Calculated properties

tetragonal PbSc2SnO6 (lead scandium tin oxide) (P4/mmm) | GGA-PBE | computed band-gap energy: 0.00 eV
t-selenium | GGA-PBEsol (remark: doubtful: it relaxed to a cell whose proportions differ from the given one's by over 8%) | elastic stiffness constant C33: 104.0 GPa | elastic stiffness constant C44: 38.90 GPa | Poisson's ratio (Hill): 0.221 [lab value: C33 83.6 GPa (single crystal), C44 18.3 GPa (at room temperature, on a single crystal), Poisson's ratio 0.27 (from measured elastic constants, ultrasonic)]